Compound, Space group, System, Functional, Calculated band gap [eV], experiment
LiNbO3-type MgTiO3, -, -, HSE06, 5.1, MgTiO3 (R-3): band gap = 3.7 eV (298 K)
TiO2-II, Pbcn, -1.5% equibiaxial strain in (001), LDA, 2.6, "TiO2 (Pbcn): band gap = 3.18 eV (powder, nanostructure, valence-loss EELS and UV-VIS diffuse reflectance)"
LaFeSi3, I4mm, -, HSE06, 0.0, -
tetragonal BeCdHg2Te4, P-42m, -, r2SCAN, 0.8, -
tetragonal InGaN2, I-42d, +1% equibiaxial strain in (001), HSE06, 1.4, "In0.5Ga0.5N (alloy, wurtzite, P63mc): band gap = 1.75 eV (film, 295 K, optical absorption)"
ScAlN2, P3m1, "+2% biaxial strain in the (11-20) plane, other dimensions held", PBEsol, 3.0, -
monoclinic Ba2CuNiO4, C2/m, "ε_biax = -3% in the (001) plane, all other strains zero", HSE06, 2.9, -
ScTiSi, P4/nmm, -, SCAN, 0.0, -
NaInGeO4, I-4, -, evGW0@r2SCAN, 5.3, -
tetragonal Si5GeSn4, I-4m2, at a pressure of 8 GPa, LDA, 0.2, -
tetragonal Zr8Sn3Ge, I4mm, -, r2SCAN, 0.0, -
tetragonal TiSiC2, P-4m2, +0.8% uniaxial deformation along [100], PBEsol, 0.4, -